DFT results

We ran MACE-MPA-0 (machine-learned potential) on C3 Ge2 Si5 (Cm) and found that its B_0 is 132 GPa.

When Sc4Au4Sn3Ge (P-43m) is calculated with GGA-PBEsol, the B_0 is 103 GPa.

We ran SevenNet-l3i5 (machine-learned potential) on As6 Bi5 Sb1 (Cm) and found that its B_0 is 26 GPa.

When Cs2 F3 H3 Mn1 (Fmm2) is calculated with PET-OMat-S+D3(BJ) (machine-learned potential), the B_0 is 15 GPa.

We ran MACE-MPA-0+D3(BJ) (machine-learned potential) on S4 Sn1 Zr1 (P2/m) and found that its B_0 is 47 GPa.

We ran MACE-MPA-0 (machine-learned potential) on Ge2 O8 Si1 Sn1 (P1) and found that its B_0 is 18 GPa.

We ran PET-MAD-S 1.6 (machine-learned potential) on La2Pd3PtGa3Al3 (P3m1) and found that its B_0 is 99 GPa.

We ran PET-MAD-S 1.6 (machine-learned potential) on β-tin nitride (P63/m) and found that its B_0 is 115 GPa. In experiments on Sn3N4 (Fd-3m), the bulk modulus is 158 GPa (powder, high-pressure X-ray diffraction in argon).

We ran PET-OMat-S (machine-learned potential) on SnSi3C2Ge2 (R3m) and found that its B_0 is 93 GPa.

When Ga1 In1 P2 (Cm) is calculated with r2SCAN meta-GGA, the B_0 is 77 GPa.

We ran WC on 2H-silicon carbide and found that its B_0 is 218 GPa. When SiC (β (cubic), F-43m) is measured, the bulk modulus is 224 GPa.

When Co2 In1 Li3 O6 (C2/m) is calculated with GGA-PBEsol, the B_0 is 128 GPa.

We ran MACE-MPA-0 (machine-learned potential) on As1 Ga3 P1 Sb1 (P3m1) and found that its B_0 is 59 GPa.

When Al1 Ga9 In2 N12 (Cm) is calculated with SevenNet-0 (machine-learned potential), the B_0 is 171 GPa.

When Hf1 N5 Ti4 (I4/m) is calculated with MACE-MPA-0 (machine-learned potential), the B_0 is 255 GPa.

When As4 Cd2 Ge1 Si1 (I-4) is calculated with r2SCAN meta-GGA, the B_0 is 65 GPa.